At the PBEsol level, TaNi3Cu3Ga (No. 47) (uniaxial [100] strain of -2.4%) shows a lattice constant a of 3.589 Å, a lattice constant b of 3.849 Å, a lattice constant c of 6.938 Å, a density of 10.69 g/cm³, a mean distance to the nearest neighbour of 2.483 Å and a shortest distance from Ga to its first shell of neighbours of 2.474 Å.

At the PET-OMAD-S (machine-learned potential) level, InGa3Al2N6 (Cm) (+1% biaxial strain in the (001) plane) shows a volume of 11.9 Å³/atom.

At the PBEsol level, Al2NP (No. 156) shows a lowest optical phonon at the zone centre (negative if imaginary) of 145.6 cm⁻¹.

According to r2SCAN, dizirconium carbide (No. 166) (using the Ti2C cell parameters) has a density of states within about 0.2 eV of the Fermi level of 0.307 states/eV per atom and a mean Fermi velocity of 5.201 10⁵ m/s.

According to BLYP+D3, MgGeSb2 (No. 33) has a volume of 32.4 Å³/atom.

At the r2SCAN level, TiTaCoAl3 (No. 38) (+2.25% (010) biaxial strain, out-of-plane dimension fixed) shows a density of states within about 0.2 eV of the Fermi level of 0.431 states/eV per atom, an energy relative to the unstrained cell of 14.07 meV/atom and a mean in-plane stress, positive in tension of 6.711 GPa.

At the vdW-DF-cx level, ZrWO5 (No. 31) (+3.6% (010) biaxial strain, out-of-plane dimension fixed) shows a hole mass (harmonic mean over directions) of 2.850 m_e.

At the PBE0@PBE level, a freestanding sheet of ordered W0.5Mo0.5S2 (biaxially strained in plane by -1%) shows an electron affinity of 3.29 eV.

According to PBE, chalcopyrite CuInSe2 (I-42d) (-2% uniaxial strain along [001]) has a volume of 25.2 Å³/atom. In experiments on unstrained CuInSe2 (I-42d), the volume is 24.29 Å³/atom (diffraction).

At the LDA level, InGa2AlO6 (R3) shows an electron effective mass of 0.24 m_e.

At the WC level, InGaAl4P6 (No. 21) (uniaxial [010] strain of -1.5%) shows a hole mass (harmonic mean over directions) of 0.301 m_e.

According to MACE-MPA-0 (machine-learned potential), ZrW4N5 (No. 87) (remark: without LO-TO splitting) has a highest zone-center phonon of 575 cm-1.

At the PBE+D3(BJ) level, MgSnO2 (No. 99) (4 GPa) shows a volume of 15.0 Å³/atom.

According to HSE06, Rb2Pd3Se4 (No. 70) has a computed band gap of 1.88 eV.

According to PET-OMat-S (machine-learned potential), ZrSi3C2Ge2 (No. 160) (4 GPa) has a volume of 14.7 Å³/atom.

At the PBEsol level, a freestanding sheet of ordered MoSe0.5S1.5 (uniaxial ε = +2.4% along the shortest lattice translation) (remark: doubtful) shows an ionization potential of 5.60 eV.

At the r2SCAN level, PtCu (No. 156) (biaxial ε_∥ = +1.5%, (0001) plane) shows a lattice constant a of 2.747 Å, a lattice constant c of 12.75 Å, a density of 15.47 g/cm³, a mean distance to the nearest neighbour of 2.583 Å, a shortest distance from Pt to its first shell of neighbours of 2.622 Å and a longest distance from Pt to its first shell of neighbours of 2.887 Å. As measured, unstrained PtCu (hongshiite, R-3m) has a density of 15.75 g/cm³.

According to PBEsol, Fe2CoPd (P4/mmm) has a density of 9.530 g/cm³, a mean distance to the nearest neighbour of 2.562 Å, a lattice constant a of 3.680 Å, a lattice constant c of 3.565 Å and a mean distance from the Pd site to its 12 nearest neighbours of 2.575 Å.

According to MACE-MPA-0 (machine-learned potential), Mg3SbBi (No. 156) (biaxial ε_∥ = +1.6%, (0001) plane) (remark: without LO-TO splitting) has a highest zone-center phonon of 210 cm-1.

According to r2SCAN, wurtzite AlP (P63mc) has a static dielectric constant of 9.6. Experimentally, AlP (zincblende, F-43m) has a static permittivity of 9.8.

According to r2SCAN, PtNiSi2 (No. 26) (uniaxial [010] strain of -3.6%) has a computed band gap of 0.00 eV.

According to PBE, NaLi2F3 (No. 139) has a formation energy of -2.82 eV/atom.

At the SevenNet-0 (machine-learned potential) level, vacancy-ordered double perovskite cesium hexaiodoplatinate (biaxial ε_∥ = +0.8%, (111) plane) shows a volume of 45.2 Å³/atom. In experiments on unstrained Cs2PtI6 (Fm-3m), the volume is 38.59 Å³/atom (diffraction).

According to LDA, CsCl-type YRh (uniaxial ε_[001] = -2.25%, ε_⊥ = 0) has a lowest optical phonon at the zone centre (negative if imaginary) of 155.8 cm⁻¹.